DFT results

Task: estimate the GGA-PBEsol result for V2Pt2S6TeSe in P1 (no spin).
Answer: D(E) averaged from about 0.4 eV below to about 0.4 eV above EF 0.517 states/eV per atom

Task: estimate the rev-vdW-DF2 result for TiMo3Se2Te6 in P3m1.
Answer: D(E) averaged from about 0.4 eV below to about 0.4 eV above EF 0.338 states/eV per atom

Task: estimate the HSE06 hybrid DFT result for Ta4Co7Ag in R-3m (-3% uniaxial strain along [1-100], other dimensions held).
Answer: D(E) averaged from about 0.4 eV below to about 0.4 eV above EF 0.522 states/eV per atom, spin polarisation near the Fermi level 13.48 % and maximum atom-resolved spin moment 2.086 Bohr magnetons

Task: estimate the vdW-DF-cx result for Sr2Cr3As2O2 in I4/mmm (spins ferromagnetic).
Answer: D(E) averaged from about 0.4 eV below to about 0.4 eV above EF 0.747 states/eV per atom, spin polarisation near the Fermi level 33.41 % and maximum atom-resolved spin moment 3.149 Bohr magnetons
In the lab, Sr2Cr3As2O2 (I4/mmm) shows an ordered moment of 3.1 μB (for Cr, 4 K, neutron powder diffraction).

Q: What does r²SCAN+SOC give for W5Si3 in I4/mcm (at 3 GPa)?
A: The D(E) averaged from about 0.4 eV below to about 0.4 eV above EF is 0.527 states/eV per atom.

Q: What does BEEF-vdW give for Ti5NbIr6 in Immm?
A: The D(E) averaged from about 0.4 eV below to about 0.4 eV above EF is 0.652 states/eV per atom.

Task: estimate the rSCAN result for PdPt3Si4 in Pm.
Answer: D(E) averaged from about 0.4 eV below to about 0.4 eV above EF 0.240 states/eV per atom

Task: estimate the SCAN+rVV10 result for Ti7Cr6 in R-3m.
Answer: D(E) averaged from about 0.4 eV below to about 0.4 eV above EF 1.176 states/eV per atom